## Y$_{3}$O (R$\bar{3}$c)
r²SCAN results
incompressibility: 71 GPa

## Cu$_{3}$BO$_{3}$ (R$\bar{3}$c), temperature: 600, bands: hse06, carriers: holes, doping: 19
r2SCAN's bands fitted to HSE06's (with spin-orbit coupling) results
bandgap of the input band structure (HSE06 with SOC): 1.89 eV

## Ge2IrO6 (P42/mnm)
HSE results
calculated E$_{g}$^dir: 1.60 eV

## Cs2MgH2F2 (I4/mmm)
HSE results
formation enthalpy: -1.69 eV per atom

## ScMgRuB$_{6}$ (Pbam)
r2SCAN+rVV10 results
volume: 9.3 A^3/atom

## MnCoP8 (C2/c)
r²SCAN results
volume: 14.7 A^3/atom

## Th3P4-type Th$_{3}$Sb$_{4}$, temperature: 600, bands: hse06, carriers: electrons, doping: 19
r2SCAN's bands fitted to HSE06's (with spin-orbit coupling) results
bandgap of the input band structure (HSE06 with SOC): 0.09 eV

## AcAlO$_{3}$ (Pm$\bar{3}$m)
r²SCAN results
crystallographic density D$_{x}$: 8.70 g/cc
E$_{hull}$ (compound itself excluded from the hull): -112 meV/atom
cohesive energy of the solid: 6.72 eV per atom

## Na6LaSb3 (R-3m)
HSE results
calculated electronic band gap: 1.06 eV

## Cd$_{2}$ZnAsI$_{3}$ (Pm)
strained cells' levels (r2SCAN, without spin-orbit coupling) results
deformation potential constant E$_{1}$ for electrons: 4.0 eV

## Cs$_{2}$NaCu$_{5}$Se$_{6}$ (P$\bar{4}$m2)
r²SCAN results
modulus of rigidity: 16 GPa
Young's modulus E: 42 GPa

## SmNi2B2C (I4/mmm)
r²SCAN results
remark: 4f moments left out
total magnetic moment per atom: 0.00 μ_B/atom

## Li$_{2}$Zr$_{5}$N$_{7}$ (C2/m)
r²SCAN results
modulus of rigidity: 134 GPa
Young's modulus E: 328 GPa

## TiWRe$_{2}$ (Fm$\bar{3}$m)
Meep, on r2SCAN results
wire-grid polarizer extinction ratio at 365 nm: 49.2 dB
wire grid polarizer transmission (365 nm): 59 %

## cubic ZrC, spin-orbit: if heavy
r²SCAN results
minimum over directions of the phonon-limited resistivity ρ at 300 K (r2SCAN, with SOC correction if any): 18.22 μΩ-cm
ρ$_{max}$/ρ$_{min}$ over directions (r2SCAN, SOC-corrected where applicable): 1.00
electrical resistivity due to phonon scattering at 77 K in the Ziman approximation, using r2SCAN with any correction for spin-orbit interaction: 0.92 μΩ-cm
temperature coefficient of resistivity (TCR) due to electron-phonon scattering at 300 K: 0.504 % per K
Drude relaxation time at 300 K (r2SCAN, with any spin-orbit correction): 25.9 fs
plasma frequency (r2SCAN, with any SOC correction): 3.22 eV

## MgSiN$_{2}$ (P$\bar{4}$m2)
r²SCAN results
volume: 10.5 A^3/atom

## Hf$_{3}$RuOs$_{2}$ (Cmmm)
r²SCAN results
r2SCAN plasma frequency: 4.00 eV
electrical resistivity of a square nanowire 8 nm wide at 300 K (r2SCAN): 33.4 μΩ-cm
electrical resistivity due to phonon scattering at 77 K, calculated with Ziman's formula and the r2SCAN functional: 0.69 μΩ-cm
Drude transport lifetime τ$_{tr}$ at T = 300 K: 63.4 fs
temperature coefficient of resistivity (TCR) due to electron-phonon scattering at 300 K, calculated with r2SCAN: 0.365 % per K
resistivity anisotropy ρ$_{max}$/ρ$_{min}$ (r2SCAN): 1.14

## MgNiO$_{2}$ (R$\bar{3}$m)
r2SCAN+U, with HSE06's ε∞ results
highest zone-centre vibrational frequency including the LO shift: 674 1/cm

## Zn$_{2}$SnP$_{2}$Te (I$\bar{4}$m2)
r²SCAN results
modulus of rigidity: 36 GPa
Young's modulus E: 91 GPa

## double perovskite La$_{2}$ZnTiO$_{6}$
HSE results
static ε$_{r}$: 37.3
expt.: static permittivity 34 (polycrystal, 96% dense, microwave resonance at 4.25 GHz)

## ZnPt$_{3}$O$_{7}$ (Pmn2$_{1}$)
r²SCAN results
modulus of rigidity: 46.1 GPa
Young's modulus E: 122 GPa

## Zn2SnSiP4 (I-4)
HSE results
calculated E$_{g}$^dir: 2.17 eV
calculated band gap in the presence of spin-orbit coupling: 1.92 eV

## Li$_{2}$Si$_{3}$O$_{7}$ (Cmc2$_{1}$)
r²SCAN results
total magnetic moment per atom: 0.00 μ_B/atom

## Ag$_{3}$Sn$_{2}$Ge$_{3}$P$_{6}$ (I$\bar{4}$3m), temperature: 300
r2SCAN+rVV10 results
four-phonon contribution to the total scattering rate of heat-carrying phonons at 300 K (BTE, r2SCAN): 12.6 %

## Li$_{4}$C$_{4}$Bi (P$\bar{3}$m1)
r²SCAN results
volume: 14.2 A^3/atom

## BaZn$_{2}$N$_{2}$ (I4$_{1}$/amd), temperature: 600, bands: hse06, carriers: holes, doping: 19
r2SCAN's bands fitted to HSE06's (with spin-orbit coupling) results
bandgap of the input band structure (HSE06 with SOC): 1.82 eV

## PbSn$_{2}$As$_{2}$ (R$\bar{3}$m)
optB86b-vdW results
total magnetic moment per atom: 0.00 μ_B/atom

## Ta$_{5}$Mo$_{4}$B$_{2}$ (Cmmm)
r²SCAN results
crystallographic density D$_{x}$: 13.53 g/cc
E$_{hull}$ (compound itself excluded from the hull): 22 meV/atom
cohesive energy of the solid: 7.23 eV per atom
DOS at E$_{F}$: 0.43 per eV per atom

## rock-salt SnSe (Fm-3m)
r2SCAN+rVV10 results
formation enthalpy: -0.44 eV per atom
expt.: SnSe (Pnma): formation enthalpy -21.7 kcal/mol (298 K, hot-zone calorimetry)

## CuZnF4 (C2/m)
r2SCAN+U results
modulus of rigidity: 34 GPa
Young's modulus E: 94 GPa

## NaPbMgInSe4 (P2/m)
r²SCAN results
volume: 24.4 A^3/atom

## BeB2O4 (I-42d)
r²SCAN results
optical dielectric constant calculated with r2SCAN: 3.11